Calculated properties

Calculations on orthorhombic ZrTiPt (space group Imma) with PET-OMAD-S (machine-learned potential) yield a shear modulus (Hill average) of 59.54 GPa, a Young's modulus (Hill average) of 157.2 GPa, a Poisson's ratio (Hill average) of 0.320, a longitudinal speed of sound in a polycrystal of 4.601 km/s, a transverse speed of sound in a polycrystal of 2.368 km/s and an elastic Debye temperature of 304.6 K.
With HSE06, we obtain for rhombohedral TiVC2 (space group R-3m) (remark: without LO-TO splitting) a highest zone-center phonon frequency of 775 cm⁻¹.
Calculations on cubic Ca3PBr3 (space group Pm-3m) (-0.5% uniaxial strain parallel to [001]) with r2SCAN yield a static dielectric constant of 10.1.
Calculations on orthorhombic BaSc2S2Se2 (space group Cccm) with r2SCAN yield a lattice constant a of 6.808 Å, a lattice constant b of 11.27 Å, a lattice constant c of 11.11 Å, a density of 3.503 g/cm³, a mean distance to the nearest neighbour of 2.610 Å and a mean distance from Ba to its 8 nearest neighbours of 3.353 Å.
With r2SCAN+D3(BJ), we obtain for monoclinic La4Se3OAt4 (space group Cm) a hole mass (harmonic mean over directions) of 1.044 m_e.
Calculations on trigonal Sn2GeSSe5 (space group P3m1) with LDA yield a volume of 22.9 Å³ per atom.
Calculations on orthorhombic Sr2IrCuN2 (space group Pmmm) (keeping the Ca2IrCuN2 lattice) with PBEsol yield a density of states within about 0.2 eV of the Fermi level of 0.334 states/eV per atom.
With PBEsol, we obtain for trigonal Ti2NbIr9 (space group P-3m1) a bulk modulus of 336 GPa.
Calculations on La3AlO (space group Pm-3m) (+3.38% shear strain between [110] and [001]) with HISS yield a calculated band gap of 0.00 eV.
With PBEsol, we obtain for cubic MgYAuGa (space group F-43m) a bulk modulus of 81 GPa.
With vdW-DF2, we obtain for YHf2N3 (space group P-3m1) a formation energy of -1.77 eV per atom.
Calculations on Ta4Mo (space group I4/m) with PET-OMAD-S (machine-learned potential) yield an elastic constant C44 of 46.53 GPa, a Poisson's ratio (Hill average) of 0.375, a longitudinal speed of sound in a polycrystal of 4.044 km/s, a transverse speed of sound in a polycrystal of 1.808 km/s and an elastic Debye temperature of 235.4 K.
With rVV10, we obtain for trigonal Mo3S5Te (space group P31m) (keeping the Hf3S5Te lattice) (remark: doubtful: a control may not isolate what it is meant to, or may not be quite as described; without LO-TO splitting) a highest zone-center phonon frequency of 374 cm⁻¹.
With EAM (force field), we obtain for tetragonal WAl3 (space group P4/mmm) a volume of 16.9 Å³ per atom.
With evGW0@r2SCAN, we obtain for rhombohedral Rb2InBiCl6 (space group R3) a calculated band gap of 4.27 eV.
Calculations on monoclinic RbSnS2F (space group P21/m) with PET-MAD-S 1.6 (machine-learned potential) yield a volume of 24.2 Å³ per atom.
With HSE06+BSE, we obtain for cubic perovskite magnesium titanium trioxide a refractive index at 589 nm with excitons of 2.594. As measured, MgTiO3 (geikielite (hexagonal), R-3) has a refractive index of 2.19 (mean index).
With PBEsol+SOC, we obtain for tetragonal InSbSe2 (space group P4/mmm) a calculated band gap of 0.00 eV.
With r2SCAN+rVV10, we obtain for trigonal Zr4S3SeTe4 (space group P3m1) (keeping the Sn4S3SeTe4 lattice) (remark: without LO-TO splitting) a highest zone-center phonon frequency of 288 cm⁻¹.
With rev-vdW-DF2, we obtain for orthorhombic AuSnSb2 (space group Cmmm) a lowest optical phonon at the zone centre (negative if imaginary) of 15.08 cm⁻¹.
Calculations on Hf2AlO (space group P63/mmc) with r2SCAN yield a resistivity at 300 K of 50.3 μΩ cm.
With r2SCAN, we obtain for Cs2TaBiO6 (space group Fm-3m) a density of states within about 0.2 eV of the Fermi level of 0.382 states/eV per atom.
With r2SCAN, we obtain for half-Heusler ZrRuTe a volume of 20.8 Å³ per atom.
With HSEsol, we obtain for Sc4HfTiIr6 (space group C2/m) (-0.5% biaxial strain in the (100) plane) a density of states within about 0.4 eV of the Fermi level of 0.269 states/eV per atom, an energy relative to the unstrained cell of 0.980 meV/atom and a mean in-plane stress, positive in tension of -1.988 GPa.
Calculations on α-germanium(II) selenide (-1% uniaxial strain parallel to [010]) with r2SCAN+rVV10 yield a calculated smallest direct gap of 0.962 eV. In the lab, unstrained GeSe (Pnma) shows a smallest direct gap of 1.15 eV (single crystal, room-temperature absorption).
Calculations on Ti2N2S (space group I4/mmm) with SG4 (remark: without LO-TO splitting) yield a highest zone-center phonon frequency of 651 cm⁻¹.
With PBEsol, we obtain for Ga2AlP2As (space group P3m1) (+1.2% biaxial strain in the (0001) plane) a volume of 21.4 Å³ per atom.
Calculations on cubic TiNi4Ga (space group F-43m) with r2SCAN yield a density of states within about 0.2 eV of the Fermi level of 0.808 states/eV per atom, a Drude plasma energy (mean over directions) of 3.090 eV and a resistivity times mean free path, ρλ (mean over directions) of 14.21 10⁻¹⁶ Ω m².
Calculations on trigonal Al3PBi2 (space group P3m1) with PBEsol yield a lowest optical phonon at the zone centre (negative if imaginary) of 23.35 cm⁻¹.
Calculations on TiZrSeTe3 (space group P3m1) with r2SCAN+rVV10 yield a density of 5.866 g/cm³, a mean distance to the nearest neighbour of 2.784 Å, a lattice constant a of 3.785 Å, a lattice constant c of 13.71 Å and a mean distance from the Zr site to its 6 nearest neighbours of 2.809 Å.
Calculations on tetragonal RuPt2Zn (space group I-4m2) with r2SCAN yield a resistivity from phonons at 300 K (in the basal plane) of 45.02 μΩ cm, a resistivity from phonons at 300 K (along c) of 68.09 μΩ cm, an electron-phonon coupling constant λ of 0.403 and an electrons' mean free path at 300 K of 4.415 nm.
Calculations on tetragonal BeHg4Se5 (space group I-4) with PBEsol yield an elastic constant C44 of 26.90 GPa, a Poisson's ratio (Hill average) of 0.349, a longitudinal speed of sound in a polycrystal of 3.220 km/s, a transverse speed of sound in a polycrystal of 1.550 km/s and an elastic Debye temperature of 175.5 K.